Calculated properties

1. MnCu2 (P2_1/m): PBEsol mass density 8.560 g cm⁻³, average nearest-neighbor distance 2.485 angstrom, lattice parameter a 3.730 angstrom, length of lattice vector b 3.541 angstrom, unit-cell edge length c 5.662 angstrom, angle β between the conventional lattice vectors a and c 109.2 °
2. NbW3S3Se5 (P3m1): r2SCAN+D3(BJ) calculated band gap 0.0 eV
3. Co3Ir2Si5 (C2/m), -1.6% uniaxial strain along [100]: PET-MAD-S 1.6 (machine-learned potential) energy relative to the unstrained structure 2.007 meV atom⁻¹, axial stress under uniaxial loading (tensile positive) -3.242 GPa
4. Nb4CoPt3Al4 (Pm): r2SCAN lattice parameter a 6.585 angstrom, length of lattice vector b 3.768 angstrom, unit-cell edge length c 7.473 angstrom, mass density 10.06 g cm⁻³, average nearest-neighbor distance 2.513 angstrom, angle β between the conventional lattice vectors a and c 90.61 °
5. As2Se3, 2D form, +2.4% biaxial strain in its plane: GLLB-SC calculated band gap 1.0 eV
6. BaCa2Pb (Cmcm): AM05 K_0 23 GPa
7. LaCuO3 (R-3c), -0.5% biaxial strain in the (0001) plane: PBEsol (remark: doubtful) average of the two in-plane principal stresses (tension taken as positive) -1.297 GPa
8. SnS2 (R-3m), at 1 GPa: r2SCAN+D3(BJ) volume 22 Å³/atom
9. TiMoTaO6 (P-31c), +3% uniaxial strain along [11-20]: r2SCAN maximum site-projected spin moment 2.422 Bohr magnetons, energy relative to the unstrained structure 8.510 meV atom⁻¹, axial stress under uniaxial loading (tensile positive) 8.339 GPa
10. Ru2Ni4CoCu (C222): MACE-MPA-0 (machine-learned potential) K_0 217 GPa
11. NiO (R3m): r2SCAN average nearest-neighbor distance 1.922 angstrom, lattice parameter a 3.050 angstrom, average nearest-neighbor distance at the 4-coordinate Ni site 1.938 angstrom
12. Ca4Cd2As2BiSb (Cm), on the lattice of Ca4Mg2As2BiSb: PBEsol directionally averaged hole effective mass (harmonic mean) 0.273 m_e
13. CdSb2 (I4_122): LDA (VWN) calculated band gap 0.0 eV
14. ordered Sn0.5Ge3.5C (I-4m2): GFN1-xTB (tight binding) density of electronic states g(E) within roughly 0.2 eV on either side of the Fermi level 0.216 states/eV per atom
15. ScInAl2N4 (P3m1), -2% uniaxial strain along [0001]: PBEsol energy relative to the unstrained structure 3.261 meV atom⁻¹, axial stress under uniaxial loading (tensile positive) -3.803 GPa
16. SrCuMnGe2 (I-4m2): r2SCAN aggregate compressional wave velocity V_P 4.795 km s⁻¹, shear sound speed (polycrystalline) 2.869 km s⁻¹, elastic Debye temperature θ_D 351.6 K
17. ZrWV2C4 (C2/m): HSE03 calculated band gap 0.0 eV
18. ScCuP2Se6 (P-31c): r2SCAN+D3(BJ) electron band mass 1.28 m_e
19. MgGeTl2In2O8 (Cm): SevenNet-0 (machine-learned potential) K_0 72 GPa
20. Cr3Au5 (Cmmm), at 6 GPa: PET-OMat-S (machine-learned potential) (remark: not the ground state) volume 16 Å³/atom
21. CeIrGe3 (I4mm): r2SCAN density of electronic states g(E) within roughly 0.2 eV on either side of the Fermi level 1.570 states/eV per atom, spin polarisation in the vicinity of the Fermi level 76.79 %, maximum site-projected spin moment 0.638 Bohr magnetons; vs expt.: ordered moment = 0.62 μB (for Ce, 1.5 K, powder neutron diffraction)
22. Ta2MoWSi2C6 (Cm), -1.2% biaxial strain in the (001) plane: HISS density of electronic states g(E) within roughly 0.4 eV on either side of the Fermi level 0.234 states/eV per atom, energy relative to the unstrained structure 4.527 meV atom⁻¹, average of the two in-plane principal stresses (tension taken as positive) -5.113 GPa
23. Ba3Mg2Cu2As4 (P-3m1), +2% uniaxial strain along [11-20], other dimensions held: HSE06 calculated band gap 0.9 eV
24. CoPd3Ni (Cm): PBEsol mass density 11.10 g cm⁻³, average nearest-neighbor distance 2.589 angstrom, lattice parameter a 8.331 angstrom, length of lattice vector b 3.728 angstrom, unit-cell edge length c 5.862 angstrom, angle β between the conventional lattice vectors a and c 134.1 °